Calculated properties

Calculations on niobium(II) sulfide (#187) with GGA-PBEsol yield a crystallographic density Dx of 6.839 g/cm3, a nearest-neighbor distance averaged over all atoms of 2.501 Å, an a-axis lattice constant of 3.265 Å, a c-axis lattice parameter of 3.287 Å and an average S-site bond length (6 nearest neighbors) of 2.501 Å. When it is measured, a = 3.32, c = 3.23 Å (WC type, S-poor, in equilibrium with Nb, X-ray powder diffraction). With r²SCAN, we obtain for BAl₃P₃As (#156) a crystallographic density Dx of 2.843 g/cm3, a nearest-neighbor distance averaged over all atoms of 2.244 Å, an a-axis lattice constant of 3.740 Å, a c-axis lattice parameter of 12.52 Å and an average B-site bond length (4 nearest neighbors) of 2.186 Å. With r²SCAN, we obtain for monoclinic lithium manganese dioxide (remark: not the ground state) a crystallographic density Dx of 4.222 g/cm3, a nearest-neighbor distance averaged over all atoms of 1.962 Å, an a-axis lattice constant of 5.457 Å, a cell parameter along the b axis of 2.808 Å, a c-axis lattice parameter of 5.376 Å and a conventional unit-cell parameter β of 116.3 °. Experimentally, it has a = 5.439, b = 2.809, c = 5.388 Å (neutron powder diffraction, on the paper's own axes). Experimentally, LiMnO2 (orthorhombic, Pmmn) has a density of 4.2 g/cm³. Calculations on Ba₂CN₂Cl₂ (#12) with r²SCAN yield a crystallographic density Dx of 3.669 g/cm3, a nearest-neighbor distance averaged over all atoms of 2.225 Å, an a-axis lattice constant of 10.02 Å, a cell parameter along the b axis of 4.589 Å, a c-axis lattice parameter of 7.647 Å and a conventional unit-cell parameter β of 97.14 °. Calculations on B2 CoZr (#221) with r²SCAN (remark: not the ground state) yield a crystallographic density Dx of 7.542 g/cm3, a nearest-neighbor distance averaged over all atoms of 2.779 Å, an a-axis lattice constant of 3.209 Å and an average Zr-site bond length (8 nearest neighbors) of 2.779 Å. When CoZr (Pm-3m) is measured, the density is 7.7 g/cm³ and a = 3.181 Å (diffraction). Calculations on NbPt₂S₅Se (#156) with r2SCAN+D3(BJ) yield a crystallographic density Dx of 6.828 g/cm3, a nearest-neighbor distance averaged over all atoms of 2.430 Å, an a-axis lattice constant of 3.511 Å, a c-axis lattice parameter of 16.45 Å and an average Nb-site bond length (6 nearest neighbors) of 2.552 Å. With r²SCAN, we obtain for rock-salt MgS (Fm-3m) a crystallographic density Dx of 2.671 g/cm3, a nearest-neighbor distance averaged over all atoms of 2.597 Å, an a-axis lattice constant of 5.194 Å and a minimum Mg–neighbor distance d_min of 2.597 Å. In the lab, it shows a density of 2.68 g/cm³ (cubic, theoretical density) and a = 5.19 Å (NaCl, 298 K). With r²SCAN, we obtain for Ge₄SiC₃ (#156) a crystallographic density Dx of 5.040 g/cm3, a nearest-neighbor distance averaged over all atoms of 1.912 Å, an a-axis lattice constant of 3.100 Å, a c-axis lattice parameter of 14.04 Å and an average Si-site bond length (3 nearest neighbors) of 1.875 Å. With r²SCAN, we obtain for SnS2 (Pnnm) a crystallographic density Dx of 3.852 g/cm3, a nearest-neighbor distance averaged over all atoms of 2.357 Å, an a-axis lattice constant of 5.314 Å, a cell parameter along the b axis of 7.013 Å, a c-axis lattice parameter of 4.230 Å and an average Sn-site bond length (6 nearest neighbors) of 2.917 Å. In the lab, SnS2 (hexagonal, P-3m1) shows a density of 4.5 g/cm³. Calculations on CdBeSeTe (Pmm2) with r²SCAN yield a crystallographic density Dx of 5.354 g/cm3, a nearest-neighbor distance averaged over all atoms of 2.446 Å, an a-axis lattice constant of 4.054 Å, a cell parameter along the b axis of 4.140 Å, a c-axis lattice parameter of 6.062 Å and an average Be-site bond length (4 nearest neighbors) of 2.401 Å. With GGA-PBEsol, we obtain for HfTi₂C (#65) a crystallographic density Dx of 7.835 g/cm3, a nearest-neighbor distance averaged over all atoms of 2.131 Å, an a-axis lattice constant of 4.572 Å, a cell parameter along the b axis of 8.667 Å, a c-axis lattice parameter of 3.062 Å and an average C-site bond length (6 nearest neighbors) of 2.148 Å. With r²SCAN, we obtain for MgCuZn (I4mm) a crystallographic density Dx of 5.718 g/cm3, a nearest-neighbor distance averaged over all atoms of 2.577 Å, an a-axis lattice constant of 3.070 Å, a c-axis lattice parameter of 9.442 Å and an average Cu-site bond length (14 nearest neighbors) of 2.839 Å. With r²SCAN, we obtain for NaMgCuSe₂ (#13) a crystallographic density Dx of 3.788 g/cm3, a nearest-neighbor distance averaged over all atoms of 2.463 Å, an a-axis lattice constant of 6.792 Å, a cell parameter along the b axis of 5.111 Å, a c-axis lattice parameter of 6.920 Å and a conventional unit-cell parameter β of 101.2 °. With r²SCAN, we obtain for MgCdHg₂SeTe₃ (#8) a crystallographic density Dx of 6.215 g/cm3, a nearest-neighbor distance averaged over all atoms of 2.743 Å, an a-axis lattice constant of 16.84 Å, a cell parameter along the b axis of 4.565 Å, a c-axis lattice parameter of 7.846 Å and a conventional unit-cell parameter β of 117.6 °. Calculations on PdB (#164) with r²SCAN yield a crystallographic density Dx of 8.788 g/cm3, a nearest-neighbor distance averaged over all atoms of 2.034 Å, an a-axis lattice constant of 2.971 Å, a c-axis lattice parameter of 5.797 Å and an average Pd-site bond length (4 nearest neighbors) of 2.152 Å. Calculations on Ag₂PbSiS₂Se₂ (#42) with HSE yield a crystallographic density Dx of 5.549 g/cm3, a nearest-neighbor distance averaged over all atoms of 2.377 Å, an a-axis lattice constant of 7.973 Å, a cell parameter along the b axis of 9.204 Å, a c-axis lattice parameter of 10.98 Å and an average Pb-site bond length (4 nearest neighbors) of 2.905 Å. Calculations on TiPtTe4 (P-3m1) with r2SCAN+D3(BJ) yield a crystallographic density Dx of 7.868 g/cm3, a nearest-neighbor distance averaged over all atoms of 2.731 Å, an a-axis lattice constant of 3.931 Å, a c-axis lattice parameter of 11.88 Å and an average Te-site bond length (3 nearest neighbors) of 2.731 Å. With r²SCAN, we obtain for VHf₂WC₄ (#47) a crystallographic density Dx of 12.03 g/cm3, a nearest-neighbor distance averaged over all atoms of 2.216 Å, an a-axis lattice constant of 3.157 Å, a cell parameter along the b axis of 4.432 Å, a c-axis lattice parameter of 6.314 Å and an average W-site bond length (6 nearest neighbors) of 2.229 Å. With r²SCAN, we obtain for Sc₃VN₄ (#65) a crystallographic density Dx of 4.705 g/cm3, a nearest-neighbor distance averaged over all atoms of 2.181 Å, an a-axis lattice constant of 6.221 Å, a cell parameter along the b axis of 8.847 Å, a c-axis lattice parameter of 3.102 Å and an average V-site bond length (6 nearest neighbors) of 2.163 Å. With r²SCAN, we obtain for Mg3GaO (Pm-3m) a crystallographic density Dx of 3.470 g/cm3, a nearest-neighbor distance averaged over all atoms of 2.293 Å, an a-axis lattice constant of 4.234 Å and an average O-site bond length (6 nearest neighbors) of 2.117 Å. Calculations on GaSbO4 (P2/c) with HSE yield a crystallographic density Dx of 6.715 g/cm3, a nearest-neighbor distance averaged over all atoms of 1.952 Å, an a-axis lattice constant of 4.541 Å, a cell parameter along the b axis of 5.551 Å, a c-axis lattice parameter of 5.013 Å and a conventional unit-cell parameter β of 90.83 °. When GaSbO4 (tetragonal, P42/mnm) is measured, the density is 6.57 g/cm³. With GGA-PBEsol, we obtain for MgPtSi (#129) a crystallographic density Dx of 8.095 g/cm3, a nearest-neighbor distance averaged over all atoms of 2.553 Å, an a-axis lattice constant of 4.063 Å, a c-axis lattice parameter of 6.151 Å and an average Pt-site bond length (4 nearest neighbors) of 2.496 Å. Calculations on Al₃NSb₂ (#119) with r²SCAN yield a crystallographic density Dx of 4.437 g/cm3, a nearest-neighbor distance averaged over all atoms of 2.337 Å, an a-axis lattice constant of 3.948 Å, a c-axis lattice parameter of 16.26 Å and an average distance from the Al site to its first coordination shell of 2.337 Å. Calculations on Cd₄Co (#87) with r²SCAN yield a crystallographic density Dx of 9.013 g/cm3, a nearest-neighbor distance averaged over all atoms of 2.659 Å, an a-axis lattice constant of 7.885 Å, a c-axis lattice parameter of 3.014 Å and an average Cd-site bond length (2 nearest neighbors) of 2.659 Å.